Simulation summary

LDA gives TaAu3 (#187) (remark: doubtful: it includes the strain energy of another functional's geometry) an energy per atom referenced to the P4/mmm structure of 71.40 meV/atom.
Measurements on unstrained Si3N4 (P31c) find a volume of 10.49 Å³/atom (diffraction). PBEsol gives α-trisilicon tetranitride (+3% biaxial strain in the (11-20) plane) a mean atomic volume of 10.9 Å3/atom.
WC predicts that Ca6SnO8 (Fm-3m) (at 4.5 GPa) has a calculated lowest direct band-gap energy E_dir of 3.411 eV.
HSE06 gives Li6YLuAs4 (#12) (+2% biaxial strain in the (100) plane) a calculated lowest direct band-gap energy E_dir of 0.658 eV, an E_strained − E_unstrained of 6.273 meV/atom and a mean biaxial stress (tension positive) of 2.837 GPa.
LDA gives TiVS2Se2 (P-3m1) a density of states N(E) averaged over approximately EF ± 0.2 eV of 0.572 states/eV per atom and a maximum spin magnetic moment on a single atom of 0.000 μ_B.
PET-OMat-S (machine-learned potential) predicts that AuIrS2 (#166) has an elastic stiffness constant C44 of 18.96 GPa, a Poisson's ratio νH in the Hill approximation of 0.359, a polycrystalline longitudinal sound velocity of 4.093 km/s, a polycrystalline transverse sound velocity of 1.920 km/s and a ΘD (elastic) of 238.4 K.
GAM predicts that Cs4AuBr3 (#65) has a calculated bandgap of 2.89 eV.
HSE06 gives KTlPb2Cl6 (#146) (+3% biaxial strain in the (10-10) plane) a calculated bandgap of 3.84 eV.
HSE06 gives ordered MgSe0.5Te0.5 (#123) a lattice constant a of 4.043 Å, a unit cell dimension c of 5.695 Å, a density of 4.551 g/cm^3, an average nearest-neighbor distance of 2.848 Å, a minimum first-shell distance around Te of 2.848 Å and a longest Te–X distance (X = first-shell neighbor) of 2.859 Å.
HSE06 gives Ca2CuInS4 (#121) a calculated lowest direct band-gap energy E_dir of 2.271 eV.
PET-OMAD-S (machine-learned potential) gives Hg7S2Se3Te2 (#160) an E_f of -0.16 eV atom⁻¹.
HSE06 gives tetragonal iron disilicide (+2% uniaxial strain along [001]) a lowest zone-centre optic mode frequency (negative when imaginary) of 229.1 cm^-1.
PBEsol predicts that CdHgS2 (R3m) has a mean atomic volume of 25.0 Å3/atom.
AM05 gives SnMg3SeTe3 (#25) a conduction-band effective mass of 0.48 m_0.
When unstrained AlN (P63mc) is measured, the volume is 10.43 Å³/atom (diffraction). MEAM (force field) gives zinc-blende aluminium nitride (-2% uniaxial strain along [110]) a mean atomic volume of 10.3 Å3/atom.
HSE06+D3 gives Mg4BrClI6 (#8) a calculated bandgap of 4.46 eV.
PBEsol gives TaIr2In (#139) an elastic stiffness constant C13 of 196.4 GPa, an elastic stiffness constant C33 of 432.4 GPa, an elastic stiffness constant C44 of 100.9 GPa, an unscreened plasma frequency along c of 4.573 eV, a c-axis resistivity–mean free path product of 15.04 10⁻¹⁶ Ω m² and a Poisson's ratio νH in the Hill approximation of 0.327.
SevenNet-l3i5 (machine-learned potential) predicts that TaAgCu4 (#216) (remark: without LO-TO splitting) has an ω_max(Γ) of 348 cm^-1.
r2SCAN+SOC gives Ni2PtAg3Bi6 (#148) (-1% biaxial strain in the (0001) plane) a density of states N(E) averaged over approximately EF ± 0.4 eV of 0.371 states/eV per atom, an E_strained − E_unstrained of 1.446 meV/atom and a mean biaxial stress (tension positive) of -1.038 GPa.
r²SCAN predicts that PdZnIn4 (#123) has a lattice constant a of 4.538 Å, a unit cell dimension c of 6.511 Å, a density of 7.816 g/cm^3 and an average nearest-neighbor distance of 2.779 Å.
LDA predicts that Ta3Ir2In3 (#189) has an E_f of -0.23 eV atom⁻¹.
PBEsol+DMFT gives InGaV2O8 (#12) a largest local d moment surviving at long times in the paramagnet of 0.050 μ_B and a maximum short-time (τ = 0) d-shell moment of 1.474 μ_B.
HSEsol+SOC gives CaYB4 (P6/mmm) (on the lattice of CaScB4) a density of states N(E) averaged over approximately EF ± 0.2 eV of 0.176 states/eV per atom.
HSE06+D3(BJ) predicts that YAt3 (#63) has an incompressibility of 25 GPa.